* PdNiGa [P4/nmm], iron incorporated on the palladium sublattice, 1 of 8 replaced: PBEsol (remark: doubtful) substitution energy 1.4 eV
* 8H-SiC [P6_3mc], chlorine incorporated on the carbon sublattice (site 3 of 4), 3.12% Cl substitution: LDA (remark: doubtful: the cell, or its vacuum, may be too small for this result) calculated maximum bandgap in the neighbourhood of the Fermi energy 1.204 eV [measured: undoped SiC (8-layer polytype, P63mc): band gap = 2.8 eV (optical)]
* sinoite (Si2N2O), copper incorporated on the silicon sublattice, 1 of 16 replaced: HISS (remark: doubtful: the cell isn't fully relaxed) calculated maximum bandgap in the neighbourhood of the Fermi energy 4.364 eV, calculated ε(lowest unoccupied) − ε(highest occupied) 2.409 eV, total spin moment m_s of the cell 3 μ_B, largest local magnetic moment (spin contribution) 0.995 μ_B
* LiCaAs [Pnma], (001) face, d_slab = 11.8 Å: PBEsol E_surf 0.9 J/m2
* BTeS [P-1]: r2SCAN m_e* 0.45 mₑ
* IrCuIn4 [Fmmm], iron incorporated on the copper sublattice, 1 of 4 replaced: r2SCAN near-Fermi-level density of states (DOS, window half-width ≈ 0.4 eV) 0.492 states/eV per atom, spin polarization near the Fermi level -3.25 %, total spin moment m_s of the cell 3.09 μ_B, largest local magnetic moment (spin contribution) 2.923 μ_B
* PtNi2Cu4 [R3m], cobalt incorporated on the copper sublattice (next to 6 Cu, 3 Ni and 3 Pt), 25% Co substitution: PBEsol+DMFT max. long-lived d moment (PM state) 1.398 μ_B, largest instantaneous d-electron local moment 1.814 μ_B
* AgSn4 [P4/nbm]: PBEsol (remark: without LO-TO splitting) highest optical phonon frequency at Γ 135 cm⁻¹
* LaRhPdGa2 [I-4m2], Si substituting for Ga, 1 in 10: r2SCAN lattice parameter a 4.234 Å, unit-cell edge length c 10.59 Å, avg. dopant–NN distance (5 neighbors) 2.453 Å, lattice volume change on a per-atom basis -0.655 %
* ordered In0.875Ga0.125P0.75Sb0.25 [Cm], aluminum incorporated on the indium sublattice (site 4 of 5), 1 of 14 replaced: LDA (remark: doubtful: it includes the strain energy of another functional's geometry) substitution energy -0.6 eV
* ordered PuSe0.75S0.25 [Pm-3m]: PBEsol+SOC net magnetization 2.5 μB/atom
* Cs2GeAs2 [Ibam]: M08-HX calculated maximum bandgap in the neighbourhood of the Fermi energy 3.329 eV, calculated ε(lowest unoccupied) − ε(highest occupied) 3.329 eV
* Pt2SnSb3 [Pm], neutral vacant antimony site (site 3 of 3), 24 atoms per supercell, pure elements as reference: r2SCAN defect formation enthalpy ΔH_f 2.9 eV
* orthorhombic PdSi, (110) face, d_slab = 5.8 Å: HSE06 calculated energy band gap 0.0 eV [measured: bulk PdSi (B31, Pnma): band gap = 0 eV (a metal, no gap)]
* ordered In0.2Ga0.2Al0.6Sb [Imm2]: HSE06 calculated energy band gap 1.3 eV
* Sr3Ca4Zn [P4/mmm], (110) face, d_slab = 11.0 Å: PBEsol near-Fermi-level density of states (DOS, window half-width ≈ 0.2 eV) 1.257 states/eV per atom
* GaAl6As6Sb [R3m], neutral antimony antisite on the aluminum site (site 4 of 6), 42-atom simulation cell: SCAN calculated ε(lowest unoccupied) − ε(highest occupied) 0.145 eV
* Ca2PtNiN [P4/mmm], neutral Ni vacancy, 30-atom cell, from the pure elements: PBEsol defect formation enthalpy ΔH_f 2.2 eV
* Eu2O2S [P-3m1], (10-11) face, d_slab = 8.9 Å: PBEsol net magnetization 2.4 μB/atom
* Mg3HfTi2N6 [C2/m], (010) face, d_slab = 13.8 Å: LDA electron affinity (EA) 4.1 eV
* Cs2Sr2AsBi [P4mm], tin incorporated on the bismuth sublattice, 1 of 4 replaced: vdW-DF-cx total spin moment m_s of the cell 1 μ_B, largest local magnetic moment (spin contribution) 0.503 μ_B
* TiHf2NbC4 [P2/m], neutral vacant niobium site, 32-atom simulation cell: HSE06 near-Fermi-level density of states (DOS, window half-width ≈ 0.4 eV) 0.195 states/eV per atom
* TiPtSi [P6_3mc], gold incorporated on the platinum sublattice, 1 of 12 replaced: HSE06 near-Fermi-level density of states (DOS, window half-width ≈ 0.4 eV) 0.265 states/eV per atom
* ZrSHBr [R3m], two-dimensional structure, 4 ML: PET-OMat-S+D3(BJ) (machine-learned potential) cleavage energy 0.5 J/m2
* ZrTi2Al5 [I4/mmm], silicon incorporated on the aluminum sublattice (next to 8 Al and 4 Zr), 1 of 25 replaced: vdW-DF-C09 near-Fermi-level density of states (DOS, window half-width ≈ 0.4 eV) 0.526 states/eV per atom
* Ti5Nb5Mo2 [C2/m], vanadium incorporated on the niobium sublattice (next to 2 Mo, 4 Nb and 8 Ti), 6.67% V substitution: TASK near-Fermi-level density of states (DOS, window half-width ≈ 0.4 eV) 1.250 states/eV per atom
* Ba2EuTaO6 [I4/m], sulfur incorporated on the oxygen sublattice (6-fold site), 1 of 18 replaced: r2SCAN spin polarization near the Fermi level 99.26 %, total spin moment m_s of the cell 18 μ_B
* ordered Ga0.25Al0.75P0.5As0.5 [P3m1], (11-20) face, d_slab = 9.8 Å: LDA (remark: doubtful: it includes the strain energy of another functional's geometry) E_surf 0.9 J/m2
* ordered BaCuP0.5As0.5 [Amm2]: AM05 near-Fermi-level density of states (DOS, window half-width ≈ 0.4 eV) 0.202 states/eV per atom
* Fe4Pt3Pd2 [C2/m], (001) face, d_slab = 15.3 Å: MACE-MPA-0 (machine-learned potential) E_surf 2.0 J/m2
* CdZnS2 [Pmn21], (110) surface, 10.2 Å film: MACE-MPA-0 (machine-learned potential) E_surf 0.3 J/m2
* InAl2N2As [Cm]: r2SCAN near-Fermi-level density of states (DOS, window half-width ≈ 0.4 eV) 0.047 states/eV per atom